DFT results

When PdAu4Cu3Sn4 (space group C2/m, #12) (ε_[010] = +1.6%, uniaxial) is calculated with DFT-PBE, the cell parameter a is 5.843 Å, the cell length b is 13.40 Å, the c-axis lattice parameter is 5.840 Å, the mass density is 11.35 g/cm³, the mean nearest-neighbour distance is 2.744 Å and the shortest center-to-vertex distance in the Cu coordination polyhedron is 2.686 Å.
We ran DFT-PBEsol on BaTi2NbO6 (space group R32, #155) (6 GPa) and found that its cell parameter a is 5.467 Å, its c-axis lattice parameter is 13.21 Å, its mass density is 6.145 g/cm³, its mean nearest-neighbour distance is 2.009 Å and its ⟨d⟩ from the Nb site to its 3 NNs is 2.018 Å.
When Cu2FeSnS4 (space group Fmm2, #42) is calculated with DFT-PBEsol, the cell parameter a is 7.601 Å, the cell length b is 7.608 Å, the c-axis lattice parameter is 10.52 Å, the mass density is 4.691 g/cm³ and the mean nearest-neighbour distance is 2.279 Å. In experiments on Cu2FeSnS4 (stannite, I-42m), the density is 4.4 g/cm³ (mineral specific gravity).
When Pb2ZrTiO6 (space group P4/mmm, #123) is calculated with DFT-PBE, the cell parameter a is 5.743 Å, the c-axis lattice parameter is 4.100 Å, the mass density is 7.977 g/cm³ and the mean nearest-neighbour distance is 2.173 Å.
We ran DFT-PBE on Ti7Nb2 (space group P-6m2, #187) (ε_[0001] = -0.8%, uniaxial) and found that its cell parameter a is 4.645 Å, its c-axis lattice parameter is 8.333 Å, its mass density is 5.556 g/cm³, its mean nearest-neighbour distance is 2.710 Å, its shortest center-to-vertex distance in the Ti coordination polyhedron is 2.682 Å and its maximum first-shell Ti–neighbour separation r_max is 3.025 Å.
When InGa2AlO6 (space group R3, #146) (under biaxial strain of -2.4% in the (0001) plane) is calculated with DFT-PBEsol, the cell parameter a is 4.956 Å, the c-axis lattice parameter is 13.90 Å, the mass density is 6.355 g/cm³, the mean nearest-neighbour distance is 1.912 Å, the shortest center-to-vertex distance in the O coordination polyhedron is 1.888 Å and the maximum first-shell O–neighbour separation r_max is 2.246 Å.
When HfVB2 (space group Pmn21, #31) is calculated with DFT-PBEsol, the cell parameter a is 3.070 Å, the cell length b is 6.078 Å, the c-axis lattice parameter is 4.620 Å, the mass density is 9.672 g/cm³, the mean nearest-neighbour distance is 2.070 Å and the shortest center-to-vertex distance in the V coordination polyhedron is 2.241 Å.
When NbO2 (space group I41/a) (-1.5% biaxial strain in the (001) plane) is calculated with DFT-PBEsol, the cell parameter a is 9.457 Å, the c-axis lattice parameter is 6.068 Å, the mass density is 6.115 g/cm³, the mean nearest-neighbour distance is 1.938 Å, the shortest center-to-vertex distance in the Nb coordination polyhedron is 1.914 Å and the maximum first-shell Nb–neighbour separation r_max is 2.156 Å. In the lab, unstrained NbO2 (tetragonal, I41/a) shows a density of 5.9 g/cm³ (theoretical density).
We ran PBE+U on RbK2Cr8O17 (space group Cm, #8) and found that its cell parameter a is 15.54 Å, its cell length b is 3.929 Å, its c-axis lattice parameter is 11.77 Å and its lattice angle β of the conventional cell is 94.60 deg.
When B2NP (space group Cm) is calculated with DFT-PBEsol, the cell parameter a is 10.72 Å, the cell length b is 2.874 Å, the c-axis lattice parameter is 6.958 Å, the mass density is 3.220 g/cm³, the mean nearest-neighbour distance is 1.688 Å and the lattice angle β of the conventional cell is 106.1 deg.
We ran DFT-PBEsol on Al3P2As (space group P3m1, #156) and found that its cell parameter a is 3.917 Å, its c-axis lattice parameter is 9.595 Å, its mass density is 2.836 g/cm³, its mean nearest-neighbour distance is 2.382 Å, its shortest center-to-vertex distance in the P coordination polyhedron is 2.369 Å and its maximum first-shell P–neighbour separation r_max is 2.387 Å.
We ran PBE+D3(BJ) on Hf3ZrS4Se4 (space group P3m1, #156) (under biaxial strain of +1.6% in the (0001) plane) and found that its cell parameter a is 7.447 Å, its c-axis lattice parameter is 5.874 Å, its mass density is 6.303 g/cm³, its mean nearest-neighbour distance is 2.592 Å, its shortest center-to-vertex distance in the Hf coordination polyhedron is 2.544 Å and its maximum first-shell Hf–neighbour separation r_max is 2.684 Å.
When W2RhCo5 (space group Amm2, #38) (under biaxial strain of +3% in the (100) plane) is calculated with DFT-PBEsol, the cell parameter a is 4.014 Å, the cell length b is 5.314 Å, the c-axis lattice parameter is 9.095 Å, the mass density is 13.10 g/cm³, the mean nearest-neighbour distance is 2.501 Å and the shortest center-to-vertex distance in the W coordination polyhedron is 2.514 Å.
When EuZnP (space group P63/mmc, #194) is calculated with PBE+U, the cell parameter a is 4.182 Å and the c-axis lattice parameter is 17.41 Å.
When Al2SeS (space group P-3m1) is calculated with PBE+D3(BJ), the cell parameter a is 3.639 Å, the c-axis lattice parameter is 16.00 Å, the mass density is 2.986 g/cm³ and the mean nearest-neighbour distance is 2.384 Å.
We ran DFT-PBE on Cu2PbTiO4 (space group I-4m2, #119) and found that its cell parameter a is 4.148 Å, its c-axis lattice parameter is 12.28 Å, its mass density is 7.012 g/cm³, its mean nearest-neighbour distance is 2.102 Å, its shortest center-to-vertex distance in the O coordination polyhedron is 1.965 Å and its maximum first-shell O–neighbour separation r_max is 2.075 Å.
When Zn2SnGeO6 (space group R3, #146) (under biaxial strain of +0.75% in the (0001) plane) is calculated with DFT-r2SCAN, the cell parameter a is 5.196 Å, the c-axis lattice parameter is 13.81 Å, the mass density is 6.450 g/cm³, the mean nearest-neighbour distance is 1.954 Å, the shortest center-to-vertex distance in the Sn coordination polyhedron is 2.043 Å and the maximum first-shell Sn–neighbour separation r_max is 2.110 Å.
We ran DFT-r2SCAN on zhangpeishanite (BaFCl) and found that its cell parameter a is 4.400 Å, its mass density is 4.551 g/cm³, its mean nearest-neighbour distance is 2.839 Å, its shortest center-to-vertex distance in the Cl coordination polyhedron is 3.219 Å and its maximum first-shell Cl–neighbour separation r_max is 3.355 Å. As measured, BaFCl (P4/nmm) has a = 4.416, c = 7.248 Å (diffraction) and a density of 4.51 g/cm³ (tetragonal, 291 K).
We ran DFT-PBEsol on In3Te4 (space group Fd-3m) and found that its cell parameter a is 12.35 Å, its mass density is 6.036 g/cm³ and its mean nearest-neighbour distance is 2.884 Å.
When Sc3Ni20B6 (space group Fm-3m, #225) is calculated with DFT-PBE, the cell parameter a is 10.62 Å. When Sc3Ni20B6 (Fm-3m) is measured, a = 10.585 Å (W2Cr21B6 type (tau)).
We ran DFT-PBEsol on CoPtPdNi (space group Pm, #6) (under biaxial strain of +0.5% in the (001) plane) and found that its cell parameter a is 5.348 Å, its cell length b is 2.673 Å, its c-axis lattice parameter is 7.651 Å, its mass density is 13.58 g/cm³, its mean nearest-neighbour distance is 2.589 Å and its shortest center-to-vertex distance in the Ni coordination polyhedron is 2.581 Å.
When Ti4CoNiCu2 (space group P4mm, #99) (under biaxial strain of +2.4% in the (110) plane) is calculated with DFT-PBE, the cell parameter a is 3.091 Å, the c-axis lattice parameter is 12.07 Å, the mass density is 6.287 g/cm³, the mean nearest-neighbour distance is 2.539 Å, the shortest center-to-vertex distance in the Ni coordination polyhedron is 2.510 Å and the maximum first-shell Ni–neighbour separation r_max is 3.109 Å.
When Pt5Ni3Ge2Si6 (space group Pm, #6) (ε_[100] = -2.4%, uniaxial) is calculated with DFT-PBE, the cell parameter a is 5.410 Å, the cell length b is 3.583 Å, the c-axis lattice parameter is 11.94 Å, the mass density is 10.52 g/cm³, the mean nearest-neighbour distance is 2.380 Å and the shortest center-to-vertex distance in the Pt coordination polyhedron is 2.391 Å.
When FeNiB2 (space group Amm2, #38) (ε_[010] = +2%, uniaxial) is calculated with DFT-PBEsol, the cell parameter a is 2.965 Å, the cell length b is 2.909 Å, the c-axis lattice parameter is 7.241 Å, the mass density is 7.241 g/cm³, the mean nearest-neighbour distance is 1.940 Å and the shortest center-to-vertex distance in the Ni coordination polyhedron is 2.061 Å.
We ran DFT-PBE on SrAgAs (space group P63/mmc, #194) and found that its cell parameter a is 4.569 Å, its c-axis lattice parameter is 8.474 Å, its mass density is 5.862 g/cm³ and its mean nearest-neighbour distance is 2.886 Å. As measured, SrAgAs (P63/mmc) has a = 4.528, c = 8.294 Å (powder XRD).
When ZrFe6Si6 (space group Cmmm, #65) (ε_[1-100] = +0.75%, uniaxial) is calculated with DFT-PBE (remark: doubtful), the cell parameter a is 4.887 Å, the cell length b is 8.549 Å, the c-axis lattice parameter is 7.788 Å, the mass density is 6.072 g/cm³, the mean nearest-neighbour distance is 2.425 Å and the shortest center-to-vertex distance in the Fe coordination polyhedron is 2.401 Å.
When HfZr (space group P-6m2) (+3% biaxial strain in the (0001) plane) is calculated with DFT-PBEsol, the cell parameter a is 3.264 Å, the c-axis lattice parameter is 4.954 Å, the mass density is 9.797 g/cm³, the mean nearest-neighbour distance is 3.112 Å, the shortest center-to-vertex distance in the Zr coordination polyhedron is 3.112 Å and the maximum first-shell Zr–neighbour separation r_max is 3.264 Å.
When MoSeS (space group P-6m2, #187) is calculated with PBE+D3(BJ), the cell parameter a is 3.211 Å, the c-axis lattice parameter is 24.82 Å, the mass density is 6.202 g/cm³, the mean nearest-neighbour distance is 2.454 Å, the shortest center-to-vertex distance in the Se coordination polyhedron is 2.516 Å and the maximum first-shell Se–neighbour separation r_max is 2.523 Å.
We ran DFT-PBEsol on Ni7Ge2Si2 (space group P3m1, #156) (6 GPa) and found that its cell parameter a is 3.852 Å, its c-axis lattice parameter is 9.668 Å, its mass density is 8.183 g/cm³, its mean nearest-neighbour distance is 2.285 Å, its shortest center-to-vertex distance in the Ge coordination polyhedron is 2.224 Å and its maximum first-shell Ge–neighbour separation r_max is 2.649 Å.
We ran DFT-PBEsol on HfTiGe2 (space group Cmmm) and found that its cell parameter a is 3.799 Å, its cell length b is 4.763 Å, its c-axis lattice parameter is 7.474 Å, its mass density is 9.127 g/cm³, its mean nearest-neighbour distance is 2.634 Å and its shortest center-to-vertex distance in the Hf coordination polyhedron is 2.727 Å.
We ran DFT-PBE on tetragonal AgInSe2 and found that its cell parameter a is 6.195 Å, its c-axis lattice parameter is 12.07 Å, its mass density is 5.458 g/cm³ and its mean nearest-neighbour distance is 2.653 Å. Experimentally, it has a = 6.095, c = 11.69 Å (chalcopyrite, 298 K) and a density of 5.81 g/cm³ (chalcopyrite, X-ray).
When Sn3GeO4 (space group C2/m, #12) (4.5 GPa) is calculated with rev-vdW-DF2, the cell parameter a is 22.81 Å, the cell length b is 4.473 Å, the c-axis lattice parameter is 4.972 Å, the mass density is 6.606 g/cm³, the mean nearest-neighbour distance is 2.071 Å and the shortest center-to-vertex distance in the Ge coordination polyhedron is 1.912 Å.